YbPdSn2 (Cmcm): calculated and measured properties

Volume: expt.: 22.63 Å³/atom (diffraction) | calculated: DFT-r2SCAN 22.63 Å³/atom